Task: estimate the r²SCAN result for trigonal In3GaN3As [#156].
Answer: mean atomic volume 17.1 Å^3/atom

Task: estimate the GW (G0W0@PBE) result for orthorhombic BaTiO3 (-2.4% biaxial strain in the (001) plane).
Answer: theoretical min. direct gap 3.913 eV
Measurements on unstrained BaTiO3 (tetragonal, P4mm) find a smallest direct gap of 3.05 eV (single crystal, 298 K, from k^2 extrapolation, optical absorption edge).

Q: What does SevenNet-0 (machine-learned potential) give for tetragonal Cu2In2SnSb [#115] (+3% biaxial strain in the (001) plane)?
A: The energy relative to the unstrained structure is 9.061 meV per atom and the mean biaxial stress (tension positive) is 2.022 GPa.

Task: estimate the HSE06@PBE result for cubic HfOS [#198].
Answer: theoretical energy gap 4.10 eV

Q: What does PBE give for a free-standing 2D crystal of BiSb3Se2Te4 (+0.5% biaxial strain in its plane)?
A: The average distance from each atom to its closest neighbor is 3.005 Å, the z_max − z_min of the atomic positions is 7.134 Å, the shortest Se nearest-neighbour distance is 3.025 Å and the distance from Se to its farthest first-shell neighbor is 3.121 Å.

Q: What does MACE-MPA-0 (machine-learned potential) give for pyrolusite (MnO2) (-2.4% biaxial strain in the (001) plane)?
A: The energy relative to the unstrained structure is 10.59 meV per atom and the mean biaxial stress (tension positive) is -7.764 GPa.

Q: What does WC give for zinc-blende SiGe [F-43m]?
A: The theoretical energy gap is 0.47 eV.
Experiment gives Si0.5Ge0.5 (alloy, amorphous) an optical gap of 1.45 eV (film, hydrogenated a-Si,Ge:H, about 50 at.% Ge, glow discharge, Tauc plot).

Q: What does PBE give for monoclinic Hf3ZrTa2N6 [#5] (+2.4% uniaxial strain along [001])?
A: The density of states within about 0.4 eV of the Fermi energy is 0.347 states/eV per atom, the energy relative to the unstrained structure is 6.939 meV per atom and the tension-positive uniaxial stress is 7.835 GPa.

Task: estimate the PBE+D4 result for a free-standing 2D crystal of Ga4TeSSe2 (remark: doubtful).
Answer: ionization potential 5.50 eV

Task: estimate the r²SCAN result for Ba2LaCu3O7 [Pmmm] (at 2.5 GPa).
Answer: a-axis lattice constant 3.860 Å, cell length b 3.907 Å, lattice parameter c 11.65 Å, ρ 6.768 g/cm^3, average distance from each atom to its closest neighbor 2.094 Å and shortest O nearest-neighbour distance 1.848 Å
In experiments on Ba2LaCu3O7 (Pmmm), a = 3.897, b = 3.934, c = 11.791 Å (X-ray powder diffraction, on the paper's own axes).

Q: What does PBEsol give for monoclinic W3GeSi5 [#8] (-2% biaxial strain in the (010) plane)?
A: The mean atomic volume is 13.2 Å^3/atom.

Q: What does PBE+D3(BJ) give for trigonal ordered In0.25Ga0.75S [#156]?
A: The conduction-band effective mass is 0.18 m₀.